ordered Sr₃Si₀.₇₅Ge₀.₂₅O [Pm], ε_[001] = -3%, uniaxial by GGA-PBEsol (remark: doubtful: the gap is so narrow that the bands may be crossed or inverted) -> calculated lowest direct bandgap 0.136 eV
C₃H₅AuClN [P2₁/m] by rVV10 (remark: without LO-TO splitting) -> top zone-centre optical mode 3048 cm⁻¹
Sr₂MnWO₆ [P2₁/c], (100) biaxial strain, ε = +2.4% by TASK (remark: not the ground state) -> largest local spin magnetic moment μ_spin 4.529 Bohr magnetons; vs measured: unstrained Sr2MnWO6 (P21/c): ordered moment = 4.54 μB (for Mn, 2.4 K, neutron powder diffraction)
CaHfS₃ [R3̄] by MACE-MPA-0 (machine-learned potential) -> C44 25.05 GPa, Hill-averaged Poisson ratio 0.322, aggregate compressional wave velocity VP 4.600 km/s, isotropic aggregate VS 2.357 km/s, Debye temperature ΘD from the average sound velocity 272.9 K